crystal	symmetry	system	lab value	theory	formation energy [eV/atom]
Ba3Ti3O6(BO3)2	P31m	no spin	-	r²SCAN	-3.22
Li2S	P63/mmc	-	Li2S (Fm-3m): formation enthalpy -441.4 kJ/mol (298.15 K)	r²SCAN	-1.37
Pb₂TeO₅	C2/c, No. 15	-	-	r2SCAN+rVV10	-1.33
orthorhombic MgGeN₂	-	-	-	HSE06	-0.63
Mg3BN3	P63/mmc	-	-	r²SCAN	-1.04
K₆Si₂OS₆	P2₁/c, No. 14	-	-	r²SCAN	-1.55
Ca₂V₃O₈	C2/m, No. 12	-	-	r2SCAN+U+rVV10	-2.84
BaCaSi	Pnma, No. 62	-	-	r2SCAN+rVV10	-0.55
ordered Zr₀.₅Ti₀.₅Si	Pmc2₁, No. 26	-	-	r²SCAN	-0.84
ZnAlPS	R3m, No. 160	-	-	r²SCAN	-0.87
ordered Sr₁.₂₅Ca₀.₇₅Si	Pm, No. 6	-	-	r2SCAN+rVV10	-0.54
Ba₂VO₄	P2₁/c, No. 14	-	-	r2SCAN+U	-2.96
Mn₂Fe₃Cr(PO₄)₆	P1, No. 1	-	-	HSE06	-2.14
SrCo2Ge2	I4/mmm	-	-	r²SCAN	-0.36
Ba₃Sc₂F₁₂	P4/mbm, No. 127	-	-	r²SCAN	-4.28
VCo5	Cmmm	-	-	r²SCAN	0.00
Ca₃PN	Pm-3m, No. 221	-	-	r²SCAN	-1.22
CaSi7N10	Pc	-	-	HSE06	-1.18
Li2CeAs2	P-3m1	-	-	r²SCAN	-1.15
BiSbTe	Pnma	-	-	HSEsol	-0.08
TiSe3	P21/m	-	-	optB86b-vdW	-0.86
Ca₂MoO₄	Pbca, No. 61	-	-	r²SCAN	-2.75
TiFePd₆	P4/mmm, No. 123	-	-	r²SCAN	-0.41
orthoferrite SmFeO₃	Pnma, No. 62	-	formation enthalpy -1367 kJ/mol, or -2.834 eV/atom (compiled experimental thermochemistry)	HSE06	-2.73
gamma-Ca₂SiO₄	Pnma, No. 62	-	formation enthalpy -539 kcal/mol, or -3.339 eV/atom (γ, single crystal, 298 K)	r²SCAN	-3.33
LiCuO	I4/mmm, No. 139	-	formation enthalpy -391.1 kJ/mol (powder, 298 K, HCl solution calorimetry at room temperature)	r²SCAN	-1.30
MgHfO₃	R-3, No. 148	-	-	r²SCAN	-3.41
Sr₄Mo₄O₁₁	P4/mmm, No. 123	-	-	r²SCAN	-2.49
Tl₂SnSb₂Se₆	P-31m, No. 162	nonmagnetic calculation	-	r2SCAN+rVV10	-0.36
Cu3MgFe2O8	R-3m	-	-	r2SCAN+U	-1.34
Ca₂BeN₂	C2/m, No. 12	-	-	r²SCAN	-1.11
chalcopyrite MgSiP₂	-	-	-	r²SCAN	-0.53